When AgPF6 (Fm-3m) is calculated with DFT-PBEsol (remark: without LO-TO splitting), the maximum zone-center phonon frequency (no LO-TO splitting) is 779 cm⁻¹.

We ran DFT (LDA) on Y3PS2 (Immm) and found that its near-Fermi-level density of states (DOS, window half-width ≈ 0.2 eV) is 0.339 states/eV per atom.

We ran rev-vdW-DF2 on rutile VO₂ (P4₂/mnm, #136) and found that its magnetic moment is 0.33 μ_B/atom.

We ran DFT-r2SCAN on ZnNbCu4 (F-43m) (on the lattice of MgNbCu4) (remark: without LO-TO splitting) and found that its maximum zone-center phonon frequency (no LO-TO splitting) is 338 cm⁻¹.

When Au₂MgSiO₄ (C2/m, #12) is calculated with DFT-r2SCAN, the lowest optical-branch frequency at the BZ center (negative for an imaginary mode) is 75.73 cm⁻¹.

When LaFe₂ (Fd3̄m, #227) is calculated with HSEsol, the computed VBM–CBM gap is 0.00 eV.

We ran rSCAN on K₂HfH₆ (P6̄2m, #189) ((0001)-plane biaxial strain: +0.5%) and found that its computed minimum direct energy gap is 4.523 eV.

When LuCuO₂ (P6₃/mmc, #194) is calculated with DFT-PBEsol, the lowest optical-branch frequency at the BZ center (negative for an imaginary mode) is 28.20 cm⁻¹, the mean electronic dielectric constant ε∞ is 5.245, the directionally averaged long-wavelength refractive index is 2.290 and the birefringence Δn (ne − no) is -0.155.

When BaSrSn₂N₄ (I4̄, #82) (+1% axial strain in the [110] direction) is calculated with DFT-PBEsol (remark: without LO-TO splitting), the maximum zone-center phonon frequency (no LO-TO splitting) is 653 cm⁻¹.

We ran optB88-vdW on CaLaPt₂As₂ (P3̄m1, #164) (remark: without LO-TO splitting) and found that its maximum zone-center phonon frequency (no LO-TO splitting) is 210 cm⁻¹.

When YCuAl (C2/m, #12) is calculated with DFT-r2SCAN, the near-Fermi-level density of states (DOS, window half-width ≈ 0.2 eV) is 0.571 states/eV per atom, the direction-averaged Drude plasma frequency is 4.002 eV and the bulk resistivity × MFP, directional mean is 14.60 10⁻¹⁶ Ω m².

When MgCdS2 (R3m) (+1.5% biaxial strain in the (0001) plane) is calculated with PBEsol+D3(BJ), the strain-induced change in total energy is 3.117 meV atom⁻¹ and the average in-plane normal stress (+ tensile, − compressive) is 1.445 GPa.

When La₂CoGaSb (P4/mmm, #123) is calculated with MACE-MPA-0 (machine-learned potential), the average volume per atom is 26.4 Å³/atom.

We ran DFT-PBEsol on LiZn₂AlS₄ (I4̄2m, #121) and found that its lowest optical-branch frequency at the BZ center (negative for an imaginary mode) is 97.38 cm⁻¹, its mean electronic dielectric constant ε∞ is 5.243, its directionally averaged long-wavelength refractive index is 2.290 and its birefringence Δn (ne − no) is 0.004.

We ran DFT-HSE06 on D0a NbNi₃ (+2% axial strain in the [010] direction) and found that its average volume per atom is 12.0 Å³/atom. In experiments on unstrained NbNi3 (Pmmn), the volume is 12.44 Å³/atom (diffraction).

We ran DFT-PBEsol on W₂NbB₂ (P4/mbm, #127) and found that its heat of formation is -0.40 eV/atom.

When NaRbAu₂ (P4/mmm, #123) is calculated with DFT-r2SCAN, the near-Fermi-level density of states (DOS, window half-width ≈ 0.2 eV) is 0.096 states/eV per atom.

We ran r2SCAN+SOC on La2ScSn2 (Immm) (on the lattice of La2ScGe2) and found that its near-Fermi-level density of states (DOS, window half-width ≈ 0.2 eV) is 0.851 states/eV per atom.

We ran DFT-r2SCAN on In₅GaP₆ (P3m1, #156) and found that its electron band mass is 0.11 m0.

We ran DFT (LDA) on CuAgBi₂O₄ (C2/m, #12) and found that its VRH shear modulus G is 19.51 GPa, its E_VRH is 53.65 GPa, its maximum phonon frequency at Γ (simulation cell) is 663.2 cm⁻¹, its polycrystalline Poisson's ratio ν (Hill average) is 0.375, its longitudinal wave velocity of the polycrystalline aggregate is 3.490 km/s and its shear sound speed (polycrystalline) is 1.562 km/s.

We ran rev-vdW-DF2 on LiScAuAl (F-43m) and found that its orientationally averaged effective hole mass (harmonic average) is 0.423 m0, its VRH shear modulus G is 58.33 GPa, its E_VRH is 145.2 GPa, its elastic constant C11 is 138.2 GPa and its elastic constant C12 is 72.91 GPa.

When K2Li2SeTe (P4mm) is calculated with DFT-r2SCAN, the electron band mass is 0.29 m0.

We ran DFT-r2SCAN on SrPd₂SiP (I4mm, #107) and found that its average volume per atom is 18.0 Å³/atom.

We ran HISS on In₃N₂P (I4̄m2, #119) (remark: doubtful) and found that its computed VBM–CBM gap is 0.29 eV.